DFT results

| formula | symmetry | system | observed | method | remark | result |
|---|---|---|---|---|---|---|
| Nb4AsP3 | Cc | Ge-on-P substitution (site 2 of 3), sublattice concentration 1/12 | - | r2SCAN | doubtful: it includes the strain energy of another functional's geometry | energy of substitution 1.80 eV |
| Ga2TeSe | R3m | isolated sheet, number of layers: 1 | - | LDA | doubtful | ionization potential (IP) 5.36 eV |
| TiSiC2 | P63mc | (11-20) face, 4.8 Å thin film | - | PBE | - | CBM depth below vacuum 4.32 eV |
| iron trigallide | P42/mnm | (001) face, 9.7 Å thin film | - | PBEsol | - | workfunction 4.53 eV |
| ZnCd2Mg3Se6 | Cm | P-on-Se substitution (site 5 of 6), x_P = 5.56% | - | HSE03 | - | theoretical largest energy gap near the Fermi level 1.633 eV; theoretical E_LUMO − E_HOMO 0.492 eV; total spin moment m_s of the cell 1 μB; maximum site-projected spin moment 0.277 μB |
| NbTaLi2O6 | R3 | neutral Li vacancy (site 1 of 2), pure-element reservoirs, 40-atom supercell | - | BLYP | doubtful: it includes the strain energy of another functional's geometry | formation energy 5.23 eV |
| CsMoFeP2 | I-4m2 | (100) surface, 3.9 Å film | - | PBE | doubtful | CBM depth below vacuum 3.72 eV |
| SnBiSbTe4 | R3m | sheet, 1 layer | - | HSEsol | - | theoretical E_g^dir 1.068 eV |
| PtSnSe4 | P2/c | isolated sheet, number of layers: 1 | - | r2SCAN+rVV10 | - | CBM depth below vacuum 4.60 eV |
| TaTi2Ge2Si4 | P2 | - | - | PBE | - | cell volume per atom 14.9 Å³ per atom |
| HfCo2Si2 | I4/mmm | neutral antisite Co on the Hf sublattice, simulation box of 25 atoms | - | PBEsol | - | DOS near E_F (about ±0.4 eV) 0.590 states/eV per atom; spin polarization P close to the Fermi level -5.11 %; total spin moment m_s of the cell 0.686 μB; maximum site-projected spin moment 0.611 μB |
| Zn4AgNi3 | Cmmm | (010) face, 12.0 Å thin film | - | PBEsol | - | DOS near E_F (about ±0.2 eV) 0.426 states/eV per atom |
| delta-titanium mononitride | - | W-on-Ti substitution, sublattice concentration 1/16 | - | PET-MAD-S 1.6 (machine-learned potential) | - | energy of substitution 4.02 eV |
| AlInN2 | I-42d | (110) face, 10.0 Å thin film | Al0.5In0.5N (alloy, wurtzite, P63mc): optical gap 2.56 eV (film, sputtered on sapphire, degenerate n-type 10^20-10^21 cm-3, Burstein-Moss shifted) | r2SCAN | - | theoretical E_g^dir 1.580 eV |
| PtCo2Fe | Pmmm | (110) face, 8.4 Å thin film | - | PBE | - | net magnetization 1.65 μB/atom |
| MoW | Cmmm | (010) face, 11.1 Å thin film | - | PBEsol | - | mean nearest-neighbour (NN) spacing 2.662 Å; extent of the slab's atomic coordinates along the surface normal 8.729 Å; minimum nearest-neighbour distance 2.646 Å |
| AlCu3 | Pmmm | neutral Al vacancy, simulation box of 32 atoms | - | r2SCAN | - | DOS near E_F (about ±0.4 eV) 0.284 states/eV per atom |
| Cr2NCl | P3m1 | - | - | PET-OMat-S (machine-learned potential) | - | cell volume per atom 14.1 Å³ per atom |
| 1T-hafnium diselenide | P-3m1 | isolated sheet, 3-layer | - | HSE06@PBE | - | CBM depth below vacuum 4.73 eV |
| In | Im-3m | (110) surface, 16.2 Å film | bulk In (phase not stated): band gap 0 eV (a metal, no gap) | PBE | - | theoretical bandgap 0.00 eV |
| L12 Ag3Mg | - | (111) face, 9.4 Å thin film | - | PBEsol | - | workfunction 4.39 eV |
| In4Sb3As | P-43m | - | - | PBE | - | cell volume per atom 34.8 Å³ per atom |
| Cs2HF | R-3m | (11-20) face, 4.4 Å thin film | - | HSE06@PBE | - | theoretical E_g^dir 3.200 eV |
| beta-cadmium indium selenide | I-4 | - | band gap 1.3 eV (β, indirect, absorption edge) | AM05 | - | theoretical bandgap 0.95 eV |
| Zn4MgSe3Te2 | Cm | neutral antisite Zn on the Te sublattice (next to 4 Zn), simulation box of 30 atoms | - | HSE06@PBE | - | theoretical largest energy gap near the Fermi level 1.136 eV; theoretical E_LUMO − E_HOMO 1.136 eV |
| CuAl2-type NiZr2 | - | (101) face, 6.1 Å thin film | - | r2SCAN | - | DOS near E_F (about ±0.2 eV) 1.109 states/eV per atom |
| β-gallium(II) selenide | - | - | volume 24.24 Å³/atom (diffraction) | PBE+D3(BJ) | - | cell volume per atom 24.5 Å³ per atom |
| FeMnO3 | R3c | - | - | LDA | not the ground state | DOS near E_F (about ±0.4 eV) 1.637 states/eV per atom; maximum site-projected spin moment 0.001 μB; spin polarization P close to the Fermi level -27.78 % |
| ilmenite-type zinc metatitanate | - | (0001) face, 4.7 Å thin film | bulk ZnTiO3 (R-3): band gap 3.1 eV | PBE | - | theoretical E_g^dir 3.121 eV |
| galena (lead sulphide) | Fm-3m | (110) face, 12.5 Å thin film | - | MACE-MPA-0 (machine-learned potential) | - | surface energy 0.24 J/m^2 |
| hR6-calcium disilicide | - | Al-on-Si substitution (site 1 of 2), sublattice concentration 1/16 | - | PBEsol | doubtful | energy of substitution 0.45 eV |
| Hf3ZrMoWN6 | R3 | - | - | r2SCAN | - | DOS near E_F (about ±0.4 eV) 0.388 states/eV per atom |